Crystal; Symmetry; System; Method; Remark; Result; lab value
Bi1 O3 Sc1; R-3; neutral Bi-on-Sc antisite, 30-atom supercell, referenced to the pure elements; r²SCAN; -; formation energy 6.72 eV; -
C2 N4 Nb5 W1; P3m1; N-site P (site 4 of 4), 1-in-16 replacement; HSE; -; substitution energy 2.92 eV; -
Cu6 Ga2 Ta3 Ti1; Cm; -; r²SCAN; -; average volume per atom 14.3 Å3/atom; -
Bi1 Cu1 Sr1; P-6m2; (11-20) slab, 13.6 Å thick film; HSE; doubtful; theoretical lowest direct bandgap 0.323 eV; -
Fe3 Si2 W1; P4/mmm; -; r²SCAN; -; "length of lattice vector a 2.719 angstrom; lattice parameter c 8.985 angstrom; D_calc 10.19 g/cm³; average nearest-neighbor distance 2.385 angstrom; avg. distance from W to its 12 NNs 2.659 angstrom"; -
La2 Mo1 O6; I4_1/acd; Mo-site Ge, 1-in-4 replacement; r²SCAN0; -; "theoretical largest gap near EF 2.510 eV; theoretical E_LUMO − E_HOMO 2.299 eV; M_tot per cell 2 Bohr magnetons; largest local spin magnetic moment μ_spin 0.457 Bohr magnetons"; La2 Mo1 O6 (I41/acd): optical gap = 3.65 eV (at an unstated temperature, by reflection spectroscopy, on a powder)
Ba3Ir4Ge16; Fmmm; Ca substituting for Ba (18-fold site), 1 in 6; r²SCAN; -; density of electronic states g(E) within roughly 0.4 eV on either side of the Fermi level 0.417 states/eV per atom; -
Mo1 V6 W5; Immm; (001) slab, 19.3 Å thick film; GGA-PBEsol; -; surface energy γ 3.20 J/m²; -
Zr2IrPtSi2; Pmn21; (100) surface, 7.8 Å film; r²SCAN; -; density of electronic states g(E) within roughly 0.2 eV on either side of the Fermi level 0.641 states/eV per atom; -
Nb1 O4 V1; C2/m; (110) slab, 7.3 Å thick film; SevenNet-l3i5 (machine-learned potential); -; surface energy γ 0.60 J/m²; -
Cd1 Pb2 S1 Te2; P-3m1; (11-20) slab, 4.3 Å thick film; DFT-LDA; doubtful: it includes the strain energy of another functional's geometry; surface energy γ 0.27 J/m²; -
Pd5 Pt2; C2/m; (001) slab, 12.2 Å thick film; PET-OMAD-S (machine-learned potential); -; surface energy γ 1.88 J/m²; -
YFe4Sn6; -; (001) film, about 9 Å thick (on the ordered crystal's own axes), with Pb for the outermost Sn; DFT-LDA; -; net magnetic moment μ 0.53 μB/atom; -
Mg2SiO4; Cmc21; Ca substituting for Mg (4-fold site), 1 in 12; DFT-LDA; doubtful: it includes the strain energy of another functional's geometry; substitution energy -0.61 eV; -
Cd6Zn3HgSe2Te8; Pm; -; AK13; -; directionally averaged hole effective mass (harmonic mean) 0.339 m_0; -
chalcopyrite CdGeP2; I-42d; As substituting for P, 1 in 16; PET-OMat-S (machine-learned potential); -; substitution energy 0.11 eV; -
In2Ga3P4As; Imm2; (100) surface, 6.0 Å film; HISS; -; theoretical Eg 1.06 eV; -
Nb1 Si8 W3; P4/mmm; -; optB88-vdW; -; density of electronic states g(E) within roughly 0.4 eV on either side of the Fermi level 0.206 states/eV per atom; -
Ag3PSe4; Pmn21; -; r²SCAN; -; "length of lattice vector a 7.962 angstrom; unit-cell parameter b 7.341 angstrom; lattice parameter c 6.674 angstrom"; -
Co1 Y2 Zn1; P4/mmm; -; HSE; -; theoretical Eg 0.00 eV; -
Ag1 Cu5 Zn4; P4/mmm; -; HSE; doubtful; density of electronic states g(E) within roughly 0.4 eV on either side of the Fermi level 0.198 states/eV per atom; -
Ni1 Pt1 Ti1 Zn1; I-4m2; (100) slab, 3.8 Å thick film; r²SCAN+rVV10; -; surface energy γ 2.33 J/m²; -
Pd1 Ta5; P4/mmm; (110) slab, 7.0 Å thick film; DFT-LDA; -; work function Φ 4.50 eV; -
Al12 Ga1 Hf8 Zn11; Fmmm; -; SOGGA; doubtful: the average over energy may be far from the value at the Fermi level itself, and can even change the other way; density of electronic states g(E) within roughly 0.4 eV on either side of the Fermi level 0.281 states/eV per atom; -
Cl6 K1 Mn1 Sb1; P312; -; GGA-PBEsol; -; "theoretical largest gap near EF 2.335 eV; theoretical E_LUMO − E_HOMO 2.335 eV"; -
Br6 Hg2 K1 Na1; R-3; (11-20) slab, 14.2 Å thick film; r²SCAN; -; electron affinity χ 4.06 eV; -
F6 Mg1 Tl2 Zn1; P4/mmm; Tl-site In, In doping level: 12.5%; DD-PBE0; -; "theoretical largest gap near EF 5.127 eV; theoretical E_LUMO − E_HOMO 5.127 eV"; -
C1 Co4 N1; Fdd2; -; OFR2; doubtful: it includes the strain energy of another functional's geometry; Co2N–Co2C mixing energy (Pnnm endmembers as reference) -7.267 meV per atom; -
Cu4Zn2SiGeS4Te4; Amm2; -; DFT-LDA; doubtful: it includes the strain energy of another functional's geometry; E_form -0.28 eV/atom; -
Hf2 S5 Se1 Ti1; Cm; -; HSE06+D3; -; theoretical Eg 1.20 eV; -
Ba4 Ge9 Si1 Sn2; Cm; -; r²SCAN; -; density of electronic states g(E) within roughly 0.4 eV on either side of the Fermi level 0.379 states/eV per atom; -
In1 Pt4; Imma; -; HSE; -; theoretical Eg 0.00 eV; -